Crystal	Symmetry	Theory	K0 [GPa]	lab value
WO2	Pna2_1, #33	r2SCAN+U	250	-
ZrTaC2	Fd-3m	r²SCAN	284	-
PdSr4Se3	P-6m2, #187	r2SCAN+rVV10	44	-
Cs4AsF3	Cmcm, #63	r2SCAN+rVV10	23	-
PdK2Si5S12	P4/n, #85	r²SCAN	17	-
Ge2TeSe	P6_3mc, #186	r2SCAN+rVV10	31	Ge2TeSe (alloy, R3m): bulk modulus = 43 GPa (synchrotron powder XRD in a diamond anvil cell)
SbAsO3	P2_1/c, #14	r2SCAN+rVV10	19	-
NiIn3V4O16	P-1	r2SCAN+U	87	-
MgGa3Ru4B8O24	R-3, #148	r²SCAN	206	-
Ni2CaSrB2N2	P2_1/m, #11	r2SCAN+rVV10	130	-
TiPbO4	P2_1/c, #14	r2SCAN+rVV10	142	-
Ga2Mo	Cmcm, #63	r²SCAN	164	-
HAsO3	P-1	r2SCAN+D4	82	-
FeCo3Sb4	C2/m	r²SCAN	77	-
PbCdMo4B4	I-42m, #121	r²SCAN	161	-
Ta2HfSc6NaC6F6	C2/m, #12	r²SCAN	77	-
Cu2TlSe2	I4/mmm, #139	r²SCAN	43	-
YBaB12	P4/mmm, #123	r2SCAN+rVV10	168	-
Bi4SeS2	R-3m, #166	r2SCAN+rVV10	39	-
Lu3Zr3Ni2	Amm2	r²SCAN	75	-
Pt4NiCo4	Cmcm, #63	r²SCAN	203	-
Cd3SnSF6	P1	r²SCAN	35	-
RbSbS3	Pca21	r2SCAN+rVV10	18	-
Mn3Ba2Rb2TeO12	P-3m1, #164	r2SCAN+U	64	-